Computed values

Bi2ZnCa (space group I4/mmm)
functional: r²SCAN+rVV10
bulk modulus: 42 GPa

vacancy-ordered double perovskite Cs2TeCl6 (space group Fm-3m)
functional: r²SCAN+rVV10
bulk modulus: 15 GPa

TiSmN2 (space group Pmmn)
functional: r²SCAN
bulk modulus: 188 GPa

Al2Ru (space group P6222)
functional: r²SCAN
bulk modulus: 184 GPa

IrSr2O4 (space group P-62m)
functional: r²SCAN
bulk modulus: 131 GPa
measured: IrSr2O4 (I41/acd): bulk modulus 162 GPa (20 K, synchrotron powder XRD in a diamond anvil cell with helium)

CuLi2As (space group F-43m)
functional: r²SCAN
bulk modulus: 68 GPa

RuSbAs (space group P21/c)
functional: r²SCAN+rVV10
bulk modulus: 146 GPa

WTaTiMg2N5 (space group P63mc)
functional: r²SCAN
bulk modulus: 259 GPa